Computed values

When GeIr2O5 [P21/c] is calculated with r2SCAN, the calculated bandgap energy is 0.00 eV.
We ran r2SCAN+rVV10 on SnNb2O7 [Cm] and found that its calculated density is 4.97 g/cm3, its E_compound − E_competing phases is 79 meV atom⁻¹ and its energy of cohesion is 6.25 eV atom⁻¹.
When NaTaWN4 [P21] is calculated with r2SCAN, the calculated density is 7.25 g/cm3, the E_compound − E_competing phases is 48 meV atom⁻¹ and the energy of cohesion is 5.96 eV atom⁻¹.
We ran r2SCAN on Cu₂O₄Ti [#2] and found that its ΔEf is -1.82 eV atom⁻¹.
We ran r2SCAN+U on CuHgO₂ [#14] and found that its largest site-resolved magnetic moment is 0.65 μ_B, its saturation magnetization is 0.00 T and its ferromagnetic stabilization energy relative to the lowest competing magnetic order is -15 meV per magnetic atom.
We ran r2SCAN on O₅ScYZr [#2] and found that its calculated direct gap Eg^dir is 4.39 eV.
When FeMnO₆Sc₂ [#8] is calculated with r2SCAN+U, the incompressibility is 189 GPa.
When ScBi3As4 [C2] is calculated with r2SCAN+rVV10, the net magnetization is 0.00 μB/atom.
When B₃NO₆ [#1] is calculated with HSE06, the calculated bandgap energy is 2.43 eV.
We ran r2SCAN on BeMn₃Nb₃PSi [#174] and found that its net magnetization is 0.00 μB/atom.
We ran PBEsol on Cr3Ge [Pm-3n] and found that its incompressibility is 253 GPa.
When Mn₄MoTa [#186] is calculated with r2SCAN, the net magnetization is 0.00 μB/atom.
When BiGeRuO7 [C2] is calculated with r2SCAN+rVV10 (remark: the magnetic order is undecided), the largest site-resolved magnetic moment is 1.06 μ_B, the saturation magnetization is 0.19 T and the Fermi-level spin polarization magnitude is 100 %.
When B₁₅Ba₂Li₂ [#123] is calculated with r2SCAN, the volume is 10.2 Å^3/atom.
When Nb2Te3 [C2/m] (no spin) is calculated with r2SCAN+rVV10, the ΔEf is -0.45 eV atom⁻¹.
We ran r2SCAN on Mn6TeO12 [R-3] and found that its net magnetization is 1.26 μB/atom.
When AsSb₃Y₄ [#221] is calculated with r2SCAN+rVV10, the calculated bandgap energy is 0.00 eV.
We ran r2SCAN+U on O₃TiY [#9] and found that its calculated density is 5.04 g/cm3 and its E_compound − E_competing phases is 51 meV atom⁻¹.
We ran r2SCAN on BeCo₄Fe₂Ni [#123] and found that its net magnetization is 1.56 μB/atom.
When alpha-PbO2-type GeO₂ is calculated with r2SCAN, the ΔEf is -1.78 eV atom⁻¹. In the lab, GeO2 (P3121) shows a formation enthalpy of -550 kJ/mol (298 K, thermochemical tables).
We ran r2SCAN+U on Cr2ThO4 [I41/a] and found that its ΔEf is -2.86 eV atom⁻¹.
When O₁₂S₄Sr₂Zn₂ [#2] (spin polarisation off) is calculated with r2SCAN, the calculated density is 3.76 g/cm3 and the energy of cohesion is 4.58 eV atom⁻¹.
When a (10-12) slab of As₂NiZr₂ [#194] (spin polarisation off) is calculated with r2SCAN, the E_vac − EF is 3.75 eV.
We ran r2SCAN+rVV10 on Pt2SnVSe6 [Pm] (remark: the magnetic order is undecided) and found that its net magnetization is 0.00 μB/atom.
When Fe₅LaP₃ [#99] is calculated with r2SCAN, the volume is 14.2 Å^3/atom.
We ran r2SCAN on a (101) slab of C₃Mo₂V₂ [#12] and found that its surface energy σ is 2.02 J m⁻².
When 2H-MoS2 [P63/mmc] is calculated with rev-vdW-DF2, the volume is 17.9 Å^3/atom. Experimentally, it has a volume of 17.86 Å³/atom (diffraction).
We ran r2SCAN+rVV10 on FePdSnGeS4 [Pc] and found that its calculated density is 5.62 g/cm3, its E_compound − E_competing phases is 76 meV atom⁻¹ and its energy of cohesion is 4.11 eV atom⁻¹.
We ran r2SCAN on Ti3CrC4 [I4/mmm] and found that its ΔEf is -0.68 eV atom⁻¹.
When the (010) surface of TaFe3 [Cmcm] is calculated with r2SCAN, the E_vac − EF is 4.77 eV.
We ran r2SCAN on Cu₃GeO₅ [#10] and found that its calculated density is 6.16 g/cm3, its E_compound − E_competing phases is 50 meV atom⁻¹ and its energy of cohesion is 4.38 eV atom⁻¹.
We ran r2SCAN+U+rVV10, by a search for non-collinear orders on Cu3FeGa2Rh2O9 [P-6m2] and found that its total magnetic moment allowing for noncollinear order is 0.00 μB per formula unit.